{"formula": "Os", "sg": "P6_3/mmc, #194", "experiment": "shear modulus = 275.2 GPa (single crystal, Hill average of measured single-crystal constants), Young's modulus = 675.2 GPa (single crystal, Hill average of measured single-crystal constants), C11 = 749.5 GPa (single crystal, 300 K), C12 = 229.9 GPa (single crystal, 300 K), C13 = 217.8 GPa (single crystal, 300 K), C33 = 819.9 GPa (single crystal, 300 K)", "xc": "MACE-MPA-0 (machine-learned potential)", "Hill shear modulus [GPa]": 295.7, "Young's modulus (Voigt–Reuss–Hill average) [GPa]": 722.3, "C11 [GPa]": 851.2, "C12 [GPa]": 223.8, "C13 [GPa]": 209.6, "C33 [GPa]": 897.8}
{"formula": "LaRu2Si2", "sg": "Fmmm", "experiment": "LaRu2Si2 (I4/mmm): Debye temperature = 320 K (polycrystal, calorimetric, low-temperature specific heat)", "xc": "PET-OMAD-S (machine-learned potential)", "Hill shear modulus [GPa]": 65.09, "Young's modulus (Voigt–Reuss–Hill average) [GPa]": 166.8, "Poisson's ratio from the Hill-averaged bulk and shear moduli": 0.281, "isotropic aggregate V_P [km s⁻¹]": 5.310, "isotropic aggregate V_S [km s⁻¹]": 2.928, "Θ_D (elastic) [K]": 375.1}
{"formula": "CdGeO3 ilmenite", "sg": "R-3, #148", "xc": "PET-OMAD-S (machine-learned potential)", "Hill shear modulus [GPa]": 52.84, "Young's modulus (Voigt–Reuss–Hill average) [GPa]": 143.1, "C11 [GPa]": 297.6, "C12 [GPa]": 143.3, "C13 [GPa]": 99.20, "C33 [GPa]": 221.1}
{"formula": "hafnium tungsten carbide HfWC", "sg": "P3m1, #156", "xc": "SevenNet-0 (machine-learned potential)", "Hill shear modulus [GPa]": 75.65, "Young's modulus (Voigt–Reuss–Hill average) [GPa]": 206.1, "C11 [GPa]": 345.3, "C12 [GPa]": 174.8, "C13 [GPa]": 199.1, "C33 [GPa]": 422.6}
{"formula": "In4As3N", "sg": "P-43m, #215", "xc": "PBEsol", "Hill shear modulus [GPa]": 25.30, "Young's modulus (Voigt–Reuss–Hill average) [GPa]": 67.47, "highest Γ-point phonon frequency of the simulation cell [cm^-1]": 408.9, "mixing energy relative to InAs and InN in the F-43m structure [meV per atom]": 125.4, "Poisson's ratio from the Hill-averaged bulk and shear moduli": 0.333, "Vickers hardness (empirical model) [GPa]": 3.821}
{"formula": "AlBP2", "sg": "P3m1, #156", "case": "uniaxial [1-100] strain of +1.5%", "xc": "PBEsol", "Hill shear modulus [GPa]": 70.71, "Young's modulus (Voigt–Reuss–Hill average) [GPa]": 173.1, "E_strained − E_unstrained [meV per atom]": 1.978, "axial stress under uniaxial loading (tensile positive) [GPa]": 2.682, "Poisson's ratio from the Hill-averaged bulk and shear moduli": 0.224}
{"formula": "intermetallic TaV", "sg": "Pm-3m, #221", "xc": "PET-OMAD-S (machine-learned potential)", "Hill shear modulus [GPa]": 25.06, "Young's modulus (Voigt–Reuss–Hill average) [GPa]": 71.66, "highest Γ-point phonon frequency of the simulation cell [cm^-1]": 237.9, "ΔE_mix vs. Im-3m V and Im-3m Ta [meV per atom]": 16.88, "Poisson's ratio from the Hill-averaged bulk and shear moduli": 0.430, "isotropic aggregate V_P [km s⁻¹]": 4.021}
{"formula": "Ni2ZrSi2", "sg": "I4/mmm", "xc": "PET-OMAD-S (machine-learned potential)", "Hill shear modulus [GPa]": 67.06, "Young's modulus (Voigt–Reuss–Hill average) [GPa]": 177.5, "C11 [GPa]": 231.3, "C12 [GPa]": 105.8, "C13 [GPa]": 147.8, "C33 [GPa]": 259.7}
{"formula": "ZnGeN2", "sg": "R-3m, #166", "case": "ε_biax = -2.4% in the (0001) plane", "xc": "PBEsol", "Hill shear modulus [GPa]": 119.0, "Young's modulus (Voigt–Reuss–Hill average) [GPa]": 309.2, "C11 [GPa]": 533.3, "C12 [GPa]": 160.3, "C13 [GPa]": 113.0}
{"formula": "cubic BAs", "case": "ε_biax = +1.5% in the (001) plane", "experiment": "unstrained BAs (cubic, F-43m): Young's modulus = 388 GPa (single crystal), Poisson's ratio = 0.22; unstrained BAs (zinc blende, F-43m): shear modulus = 128 GPa (single crystal, from measured elastic constants)", "xc": "PBEsol", "Hill shear modulus [GPa]": 124.6, "Young's modulus (Voigt–Reuss–Hill average) [GPa]": 282.3, "E_strained − E_unstrained [meV per atom]": 5.700, "⟨σ_∥⟩ (tension positive) [GPa]": 4.430, "Poisson's ratio from the Hill-averaged bulk and shear moduli": 0.133}
{"formula": "cubic CdSe", "sg": "F-43m, #216", "case": "P = 2 GPa", "experiment": "CdSe (F-43m): Young's modulus = 53 GPa (film, on GaSb (211)B substrate, nanoindentation); CdSe (P63mc) at ambient pressure: shear modulus = 15.29 GPa (polycrystal, 295 K, from pulse-echo speeds of sound)", "xc": "PBEsol", "Hill shear modulus [GPa]": 14.05, "Young's modulus (Voigt–Reuss–Hill average) [GPa]": 39.16, "C11 [GPa]": 71.52, "C12 [GPa]": 56.23, "C44 [GPa]": 21.09}
{"formula": "intermetallic NbMo", "sg": "Pm-3m, #221", "case": "1/1 SL", "experiment": "Nb0.5Mo0.5 (alloy, bcc, Im-3m): Debye temperature = 380 K (calorimetric)", "xc": "MACE-MPA-0 (machine-learned potential)", "Hill shear modulus [GPa]": 70.81, "Young's modulus (Voigt–Reuss–Hill average) [GPa]": 194.4, "Poisson's ratio from the Hill-averaged bulk and shear moduli": 0.373, "isotropic aggregate V_P [km s⁻¹]": 6.130, "isotropic aggregate V_S [km s⁻¹]": 2.763, "Θ_D (elastic) [K]": 361.4}